| Formula | Space group | Case | Theory | Remark | Result | lab value |
|---|---|---|---|---|---|---|
| beta-Ga2O3 | - | - | PET-OMat (a learned potential that was trained on PBE), at its own relaxed structure and not DFT's | - | volume 11.0 Å³/atom | volume = 10.44 Å³/atom (273 K, diffraction) |
| rock-salt CrN | Fm-3m | on the r2SCAN structure | LC-ωPBE | - | theoretical band gap 5.95 eV | - |
| rhombohedral perovskite LaAlO3 | - | - | PBE+D3 | - | theoretical least direct gap 4.04 eV | band gap = 5.6 eV (single crystal, optical measurement) |
| smithsonite (ZnCO3) | - | - | HSE06 hybrid DFT | - | theoretical least direct gap 6.81 eV | - |
| tetragonal TlInSe2 | I4/mcm | at the r2SCAN+rVV10 geometry | HSE06 hybrid DFT | - | theoretical least direct gap 1.10 eV | smallest direct gap = 1.36 eV (TlSe type, single crystal, forbidden direct transition, extrapolated to zero pressure, optical absorption) |
| TlTiO(PO4) | Pna21 | - | PBE0 | of the electrons alone, at long wavelengths | refractive index 1.96; birefringence 0.0556 | - |
| α-CaB4O7 | - | - | revTPSS | - | formation energy -2.61 eV/atom | formation enthalpy = -3488 kJ/mol (298 K) |
| Cu2NiSn | Fm-3m | - | HSEsol | - | formation energy -0.02 eV/atom | Cu2NiSn (alloy, Fm-3m): formation enthalpy = -56.39 kJ/mol (298 K, tin solution drop calorimetry) |
| TiB | Pnma | - | BLYP | - | magnetic moment 0.00 μB/atom | - |
| eulytine (Bi4Si3O12) | - | - | BLYP | - | electronic permittivity 4.06 | - |
| defect chalcopyrite CdIn2Te4 | I-4 | - | optB86b-vdW | - | volume 35.4 Å³/atom | volume = 34.10 Å³/atom (diffraction) |
| tetragonal BiOBr | P4/nmm | - | r2SCAN meta-GGA | - | volume 21.9 Å³/atom | volume = 20.64 Å³/atom (diffraction) |